First-principles data

crystal  space group  system  measured  method  remark  theoretical energy gap [eV]
Rb3WO3F3  R3  -  -  HISS  -  7.1
AgCuCdGeS4  I-4, No. 82  on the lattice of AgCuCdSiS4  -  HISS+SOC  -  2.1
Cs2KNaOI2  Immm, No. 71  -1.2% biaxial strain in the (001) plane  -  r2SCAN  -  2.0
Fe3CoNi  Cmcm, No. 63  -  -  PBEsol+SOC  -  0.0
InAg2Sb  R-3m  -  -  MS0  -  0.0
NiAs-type MgSe  P63/mmc  -  MgSe (zinc blende, F-43m): band gap = 4.05 eV (300 K)  SOGGA11-X  -  5.2
Na3In2GaO6  P-31m, No. 162  -1% uniaxial strain along [0001]  -  GW (G₀W₀@r²SCAN)  -  4.2
W3MoC4  Pmm2  -  -  LDA  -  0.0
CaAg2  Imma, No. 74  +3% biaxial strain in the (010) plane, other dimensions held  -  HSE06  -  0.0
TiPtCuAl  F-43m, No. 216  on the lattice of TiNiCuAl  -  AM05  -  0.0
Au2ZnIn2Se4S  Cm, No. 8  -  -  HSE12s+SOC  -  0.4
ordered PbSe0.5Te0.5  R-3m, No. 166  +3% biaxial strain in the (0001) plane, other dimensions held  unstrained PbSe0.5Te0.5 (alloy, Fm-3m): band gap = 0.3 eV (300 K, optical gap)  PBEsol  -  0.4
BeHgMg2S4  R3m  -  -  LDA  -  1.2
ordered Sr0.5Ca0.5AlSiO4F  C2, No. 5  -2.25% biaxial strain in the (010) plane, other dimensions held  -  evGW0@r²SCAN  -  8.7
LiTaPtZn  F-43m, No. 216  -  -  HSE12s  -  1.4
PbF3  Fm-3m, No. 225  on the lattice of SnF3  -  rSCAN  -  1.9
C40 vanadium disilicide  -  -  band gap = 0 eV (a metal, no gap)  WC  -  0.0
Ta2V3  Fmmm, No. 69  -  -  HSE06  -  0.0
ordered Sn0.125Si0.875  P-4m2, No. 115  +1% biaxial strain in the (001) plane  -  PBEsol  doubtful: the gap is so narrow that the bands may be crossed or inverted  0.1
Cs3RbTe2  P-4m2  -0.75% biaxial strain in the (001) plane  -  DD-RSH-CAM+SOC  -  3.5
La2PdCu  Amm2, No. 38  -  -  HSE06  -  0.0
molybdenum dinitride  P6_3/mmc, No. 194  at 20 GPa  -  B3LYP  -  2.2
Hf3ZrCN3  I4mm, No. 107  -  -  HSE06  -  0.0
Mg2TaN3  C2/c, No. 15  -  -  mBJ  -  2.6
AgCu2PS4  Pmn2_1, No. 31  -1.6% biaxial strain in the (001) plane  -  B3PW91  -  2.8
Pd2GeO6  C2/m, No. 12  -  -  HSE06  -  2.8
CGe2Si5  I-42m, No. 121  +1.5% shear strain between [110] and [001]  -  TASK  -  0.6
ordered Cd0.6Hg0.4Se  R3m, No. 160  -1% biaxial strain in the (10-10) plane  -  PBEsol  -  0.0
ScPO4  Cmmm  -  ScPO4 (I41/amd): band gap = 7.2 eV  HSE06  -  3.1
Cu4Al  Cmmm, No. 65  -  -  GAM  -  0.0
Ga4Se3S2  C2/m, No. 12  -  -  PBEsol  -  0.0
Nb3CoIr2Al6  Cmmm, No. 65  -  -  HSE06  -  0.0